rigid-ion Morse (force field) predicts that Mg2SiO4 (space group P-3m1, No. 164) has a volume per atom of 10.9 Å3/atom. Experiment gives Mg2SiO4 (Pnma) a volume of 10.34 Å³/atom (296 K, diffraction).
PW91 predicts that intermetallic PdNi2 (space group C2/c, No. 15) (biaxial ε_∥ = -1.6%, (010) plane) has a net spin moment of 0.54 μ_B/atom.
EAM (force field) gives intermetallic PdCo5 (space group P-6m2, No. 187) a C44 of 55.12 GPa.
PBEsol predicts that BaPbZr2O6 (space group Pmm2) has a unit-cell edge length a of 4.166 Å, a lattice constant b of 8.325 Å, a unit-cell edge length c of 4.202 Å, a crystallographic density D_x of 7.098 g cm⁻³, an average nearest-neighbor distance of 2.180 Å and a shortest Ba–neighbor distance in the first coordination shell of 2.864 Å.
PET-OMat-S (machine-learned potential) predicts that Ta2Nb2Si3Ge (space group Pm, No. 6) (+1.5% biaxial strain parallel to (001), zero out-of-plane strain) has an energy relative to the unstrained structure of 7.104 meV atom⁻¹ and an average in-plane stress (tensile positive) of 4.483 GPa.
PBEsol gives Ga8P7As (space group R3, No. 146) (biaxial ε_∥ = +2%, (0001) plane) a volume per atom of 19.2 Å3/atom.
PBEsol predicts that the lead strontium iridium oxide Pb2SrIrO6 (space group Fm-3m, No. 225) has a volume per atom of 15.0 Å3/atom.
PBE gives intermetallic Zr2Ni (space group I4/mcm, No. 140) (at 1.5 GPa) a near-Fermi-level density of states (DOS, window half-width ≈ 0.2 eV) of 1.008 states/eV per atom.
PBE gives Ni8Ge3Si5 (space group Cm, No. 8) a calculated bandgap energy of 0.00 eV.
PBE predicts that intermetallic CoPt4Al7 (space group P2/m, No. 10) (at 4 GPa) has a unit-cell edge length a of 5.198 Å, a lattice constant b of 4.194 Å, a unit-cell edge length c of 9.397 Å, a crystallographic density D_x of 8.565 g cm⁻³ and an average nearest-neighbor distance of 2.464 Å.
r²SCAN gives T2-V5B2Si (+2.4% strain applied along the [100] axis) a near-Fermi-level density of states (DOS, window half-width ≈ 0.4 eV) of 0.444 states/eV per atom, an energy relative to the unstrained structure of 8.802 meV atom⁻¹ and a σ_uniaxial (tensile > 0) of 10.41 GPa.
r²SCAN predicts that the lithium calcium gallium arsenide LiCaGaAs2 (space group P3m1, No. 156) (biaxial ε_∥ = -2.4%, (0001) plane) has a volume per atom of 20.6 Å3/atom.
PBE predicts that the niobium titanium nitride NbTiN (space group Pmn2_1, No. 31) has a near-Fermi-level density of states (DOS, window half-width ≈ 0.2 eV) of 0.414 states/eV per atom.
MACE-MPA-0 (machine-learned potential) predicts that Hf2TiCN2 (space group I4mm, No. 107) (biaxial ε_∥ = +0.5%, (001) plane) has a volume per atom of 11.3 Å3/atom.
LDA gives Li3AlAs2Mo2O14 (space group P-1, No. 2) (remark: doubtful: it includes the strain energy of another functional's geometry) a ΔE_f of -2.21 eV per atom.
PBE0@PBE gives the tungsten molybdenum sulfide WMoS4 (space group P-6m2, No. 187) (+2.4% strain applied along the [11-20] axis) a calculated bandgap energy of 1.92 eV. Measurements on unstrained WMoS4 (alloy, P63/mmc) find a band gap of 1.4 eV (photoluminescence at ambient conditions).
HSE06@PBE gives Ga4TeSeS2 (space group P3m1, No. 156) (biaxial ε_∥ = +0.8%, (0001) plane) a calculated bandgap energy of 0.86 eV.
revPBE+SOC gives a 2D sheet of SnSTe (in the MoSTe lattice) a near-Fermi-level density of states (DOS, window half-width ≈ 0.2 eV) of 0.614 states/eV per atom.
PBE predicts that CaSiO3 (space group R-3c, No. 167) has a min. optical phonon freq. at Γ (imag. as negative) of 56.03 cm^-1, an orientationally averaged electronic relative permittivity ε_r,∞ of 3.829, a n_avg (long-wavelength limit, mean over directions) of 1.957 and an optical anisotropy Δn (n_e − n_o) of -0.007. As measured, CaSiO3 (wollastonite, P-1) has a refractive index of 1.63 (at 589 nm, single value) and a size of the birefringence of 0.014 (at 589 nm, gamma minus alpha).
r2SCAN+rVV10 gives the manganese nickel silicide Mn3Ni2Si (space group Fd-3m, No. 227) (biaxial ε_∥ = +1%, (001) plane) a net spin moment of 1.94 μ_B/atom.
rev-vdW-DF2 gives WMoSe2Te2 (space group P3m1, No. 156) (biaxial ε_∥ = +1.5%, (0001) plane) a unit-cell edge length a of 3.469 Å, a unit-cell edge length c of 13.49 Å, a crystallographic density D_x of 8.183 g cm⁻³, an average nearest-neighbor distance of 2.624 Å, a shortest Se–neighbor distance in the first coordination shell of 2.568 Å and a first-shell Se bond distance (max.) of 2.573 Å.
GW (G0W0@PBEsol) predicts that the indium aluminum arsenide InAlAs2 (space group P3m1, No. 156) has a calculated direct gap E_g,dir of 1.194 eV.
PBE predicts that Pb2GeS3 (space group P-3m1) (-1.2% biaxial strain in the (0001) plane) (remark: doubtful: so small a gap may close between the k-points) has a calculated bandgap energy of 0.08 eV.
PBE predicts that the strontium magnesium tungsten oxide Sr2MgWO6 (space group I4/m, No. 87) (biaxial ε_∥ = -2%, (001) plane) has a min. optical phonon freq. at Γ (imag. as negative) of 73.28 cm^-1, an orientationally averaged electronic relative permittivity ε_r,∞ of 4.359, a n_avg (long-wavelength limit, mean over directions) of 2.088 and an optical anisotropy Δn (n_e − n_o) of 0.021.